{"compound": "Mg5OSe4", "space_group": "Immm", "method": "GW (G₀W₀@HSE06)", "theoretical VBM–CBM gap [eV]": 3.0}
{"compound": "In2Al4P3Sb3", "space_group": "P-4m2", "method": "N12-SX", "theoretical VBM–CBM gap [eV]": 1.2}
{"compound": "beryllium zinc selenide BeZnSe2", "space_group": "Cc", "method": "DFT-HSE06", "theoretical VBM–CBM gap [eV]": 3.5}
{"compound": "ordered Sn0.6Si0.4", "space_group": "R3m", "method": "DFT-PBEsol", "theoretical VBM–CBM gap [eV]": 0.0}
{"compound": "TiSn2Pt2Se10", "space_group": "P3m1", "method": "r2SCAN+rVV10", "theoretical VBM–CBM gap [eV]": 0.0}
{"compound": "barium cobalt lithium nitride Ba2CoLiN", "space_group": "P4/mmm", "method": "DFT (LDA)", "theoretical VBM–CBM gap [eV]": 0.0}
{"compound": "intermetallic FeCo2Al", "space_group": "P4/mmm", "system": "constrained to the FeCo2Sn lattice", "method": "rMS-RPBEl", "theoretical VBM–CBM gap [eV]": 0.0}
{"compound": "La5Nb2O12", "space_group": "C2/m", "system": "+2.25% uniaxial strain along [100]", "method": "PBEsol+DMFT", "theoretical VBM–CBM gap [eV]": 0.0}
{"compound": "yttrium orthoaluminate perovskite", "method": "SCAN", "theoretical VBM–CBM gap [eV]": 6.3}
{"compound": "copper germanium selenide", "space_group": "Cc", "system": "+2.4% shear deformation between [100] and [010]", "method": "r2SCAN0", "remark": "doubtful", "theoretical VBM–CBM gap [eV]": 1.2, "measured": "unstrained Cu2GeSe3 (Cc): band gap = 0.81 eV (300 K, optical absorption edge)"}
{"compound": "scandium manganese gold carbide Sc2MnAuC", "space_group": "P4/mmm", "method": "SOGGA", "remark": "not the ground state", "theoretical VBM–CBM gap [eV]": 0.0}
{"compound": "sodium bisulfide", "space_group": "Pmc21", "method": "GW (G₀W₀@r2SCAN)", "theoretical VBM–CBM gap [eV]": 5.8}
{"compound": "MnAl", "space_group": "Pm-3m", "system": "spins up-up-down-down", "method": "PBEsol+SOC", "theoretical VBM–CBM gap [eV]": 0.0}
{"compound": "N-niobia", "space_group": "C2/m", "system": "(001) in-plane biaxial strain of -2%", "method": "HISS", "theoretical VBM–CBM gap [eV]": 4.0, "measured": "unstrained Nb2O5 (phase not stated): band gap = 3.4 eV (approximate)"}
{"compound": "intermetallic CuAuNiSn2", "space_group": "P3m1", "system": "constrained to the CuAuAgSn2 lattice", "method": "HISS", "theoretical VBM–CBM gap [eV]": 0.0}
{"compound": "PbGe3Te4", "space_group": "R-3m", "method": "DFT-PBEsol", "theoretical VBM–CBM gap [eV]": 0.3}